Task: estimate the LDA result for Ga2InZr (space group P4/mmm, tetragonal).
Answer: lowest q = 0 optical phonon frequency ν_opt (minus sign if imaginary) 111.8 cm-1

Q: What does WC give for As2Ga2In5P5 (space group R3m, rhombohedral) (remark: doubtful: the gap is so narrow that the bands may be crossed or inverted)?
A: The theoretical direct band gap is 0.112 eV.

Task: estimate the LDA result for AuCaP (space group Amm2, orthorhombic).
Answer: density of states within about 0.4 eV of the Fermi energy 0.250 states/eV per atom

Task: estimate the MACE-MPA-0 (machine-learned potential) result for Ge6O8Si (space group F-43m, cubic).
Answer: V/N 16.0 Å³/atom

Task: estimate the PBEsol result for PtCd3 (space group P4/mmm) (on the lattice of PtAu3) (remark: doubtful).
Answer: average v_F 8.830 10⁵ m/s

Q: What does PBEsol give for LaPd2Ga (space group R-3m)?
A: The B_0 is 95 GPa.

Task: estimate the SevenNet-0+D3(BJ) (machine-learned potential) result for CaMoO6Pb2 (space group C2/m, monoclinic).
Answer: lowest q = 0 optical phonon frequency ν_opt (minus sign if imaginary) 42.59 cm-1

Q: What does vdW-DF3-opt1 give for BiSbTe5 (space group Cm)?
A: The V/N is 34.9 Å³/atom.

Q: What does SCAN give for Pt (space group R-3m, rhombohedral)?
A: The V/N is 14.9 Å³/atom.
Experimentally, Pt (Fm-3m) has a volume of 15.08 Å³/atom (diffraction).

Task: estimate the optB86b-vdW result for MoN2 (space group P6_3/mmc, hexagonal) (uniaxially strained by +1.6% along [1-100]).
Answer: V/N 9.5 Å³/atom

Q: What does WC give for Al2AsBP2 (space group P3m1, trigonal)?
A: The hole conductivity effective mass (directional harmonic mean) is 0.273 m0.

Task: estimate the PBEsol+DMFT result for VSe2 (space group R3m).
Answer: maximum dynamically screened moment of a d shell in the paramagnetic state 0.583 μ_B, largest instantaneous d-shell moment m_inst 1.872 μ_B and mass enhancement m*/m 1.609